Simulation summary

Q: What does PBEsol give for CeCu₂SiGe (I4mm, tetragonal) ((100)-plane biaxial strain: -1.6%)?
A: The average in-plane normal stress (+ tensile, − compressive) is -4.172 GPa.

Task: estimate the PBE result for MgScGaO4 (R3m) (+4.5% uniaxial strain along [0001]).
Answer: mean transverse strain ε_trans -1.175 %

Task: estimate the PBEsol result for calcium stannate (R3̄, rhombohedral) (under 3 GPa).
Answer: electron band mass 0.37 m₀

Q: What does LDA+U give for CdSnO₂ (P4mm, tetragonal)?
A: The electron band mass is 0.36 m₀.

Q: What does PBEsol give for HfZr2Ta3N6 (Pmm2)?
A: The electronic DOS in a window of about ±0.4 eV centered on the Fermi energy is 0.368 states/eV per atom.

Task: estimate the PBE result for Fe₇Ge₄ (P6̄m2, hexagonal).
Answer: a-axis lattice constant 4.064 angstrom, unit-cell parameter c 9.945 angstrom, mass per unit volume 7.956 g/cm^3, mean nearest-neighbor separation 2.392 angstrom, min. Ge–1NN distance 2.346 angstrom and longest Ge–X distance (X = first-shell neighbor) 2.675 angstrom

Task: estimate the PBEsol result for a sheet of PbSb2Te4.
Answer: mean nearest-neighbor separation 3.056 angstrom, vertical distance between the top and bottom atoms 11.11 angstrom, a-axis lattice constant 4.306 angstrom and mean distance between the lead site and the 6 closest atoms 3.183 angstrom

Q: What does PBE give for MnP-type iron arsenide (remark: doubtful)?
A: The electronic DOS in a window of about ±0.2 eV centered on the Fermi energy is 0.288 states/eV per atom.

Task: estimate the revPBE+D3(BJ) result for AgCu2AuSn2 (I4mm).
Answer: electronic DOS in a window of about ±0.2 eV centered on the Fermi energy 0.337 states/eV per atom

Q: What does rev-vdW-DF2 give for NbCr₃C₄ (C2/m, monoclinic) (without spin polarization) (remark: doubtful: it includes the strain energy of another functional's geometry)?
A: The total energy with respect to the ferromagnetically initialized calculation is 35.30 meV per Cr atom.

Q: What does PBEsol give for TiNbGe₂Si₂ (F222, orthorhombic) (ε_[010] = +1%, uniaxial)?
A: The mean atomic volume is 15.0 A^3/atom.

Q: What does revPBE give for silicon carbide (P3m1, trigonal)?
A: The theoretical smallest direct gap is 2.870 eV.
In the lab, SiC (cubic, F-43m) shows a smallest direct gap of 6.0 eV (300 K).

Task: estimate the PBEsol result for a sheet of TaNbS₂Se₂.
Answer: a-axis lattice constant 3.378 angstrom, lattice parameter b 5.843 angstrom, mean nearest-neighbor separation 2.497 angstrom, vertical distance between the top and bottom atoms 3.399 angstrom, min. Ta–1NN distance 2.450 angstrom and longest Ta–X distance (X = first-shell neighbor) 2.584 angstrom

Task: estimate the WC result for rock-salt lanthanum arsenide (Fm3̄m, cubic) (under 4 GPa).
Answer: theoretical band gap 0.00 eV

Task: estimate the WC result for Sn₂N₂S (Immm, orthorhombic) (remark: doubtful).
Answer: electronic DOS in a window of about ±0.2 eV centered on the Fermi energy 0.010 states/eV per atom

Task: estimate the PBEsol result for GaAlPAs (Pmm2, orthorhombic) ([010] axis strained by -2.4%, remaining dimensions unchanged).
Answer: mean nearest-neighbor separation 2.372 angstrom, min. P–1NN distance 2.354 angstrom and longest P–X distance (X = first-shell neighbor) 2.367 angstrom

Q: What does PET-OMat-S (machine-learned potential) give for Ba₂YTaF₁₂ (C222, orthorhombic) (ε_[010] = -2%, uniaxial)?
A: The mean atomic volume is 16.0 A^3/atom.

Task: estimate the PET-OMat-S (machine-learned potential) result for Sr₂MnFeO₆ (P4/mmm, tetragonal).
Answer: mean atomic volume 11.8 A^3/atom

Q: What does RPBE give for ZrVC₂ (C2/m, monoclinic) (remark: doubtful: it includes the strain energy of another functional's geometry)?
A: The formation energy from the elements is -0.58 eV atom⁻¹.

Task: estimate the PBEsol result for HfSnO₄ (Cmmm, orthorhombic) ((010)-plane biaxial strain: +1.6%).
Answer: lowest zone-centre optic mode frequency (negative when imaginary) 111.0 cm⁻¹ and mean high-frequency relative permittivity 4.631

Q: What does PBEsol give for strontium titanate (R3m, rhombohedral)?
A: The mean atomic volume is 12.0 A^3/atom.
Experiment gives SrTiO3 (Pm-3m) a volume of 11.91 Å³/atom (diffraction).

Q: What does WC give for a sheet of ordered ReS₀.₅Se₁.₅?
A: The electronic DOS in a window of about ±0.2 eV centered on the Fermi energy is 0.247 states/eV per atom.

Task: estimate the PBEsol result for zinc-blende ZnS.
Answer: formation energy from the elements -0.83 eV atom⁻¹
When ZnS (F-43m) is measured, the formation enthalpy is -202.9 kJ/mol (sphalerite, 298 K).

Q: What does PW91 give for CSi₉ (I4̄m2, tetragonal) (remark: doubtful)?
A: The electronic DOS in a window of about ±0.2 eV centered on the Fermi energy is 0.032 states/eV per atom.

Q: What does PBEsol give for Pb₃Zr₂TiO₉ (Pm, monoclinic)?
A: The formation energy from the elements is -2.51 eV atom⁻¹.

Q: What does Stillinger-Weber (force field) give for ordered Cd₀.₈Zn₀.₂Te (Cm, monoclinic)?
A: The bulk modulus K is 45 GPa.

Task: estimate the r²SCAN result for Th2N2Se (I4/mmm).
Answer: formation energy from the elements -2.17 eV atom⁻¹

Task: estimate the PBEsol result for ordered Ga₀.₅Al₀.₅P (R3m, rhombohedral) ((0001)-plane biaxial strain: -1.5%).
Answer: mean atomic volume 20.4 A^3/atom

Q: What does PET-OMAD-S (machine-learned potential) give for monoclinic HfO2 (P21/c) (+1% uniaxial strain along [010])?
A: The E_strain is 0.858 meV/atom and the uniaxial normal stress (compression negative) is 2.336 GPa.

Q: What does r²SCAN give for Ti₃VSi₂Ge₂ (Pmmm, orthorhombic) (under 4 GPa)?
A: The electronic DOS in a window of about ±0.2 eV centered on the Fermi energy is 0.570 states/eV per atom.

Task: estimate the GW (G0W0@PBE) result for rhombohedral cesium germanium bromide (R3m, rhombohedral) (+2% biaxial (0001) strain at constant perpendicular cell length).
Answer: theoretical smallest direct gap 2.993 eV

Q: What does HSE06 give for Ge2SbGaS5 (P3m1)?
A: The theoretical smallest direct gap is 0.838 eV.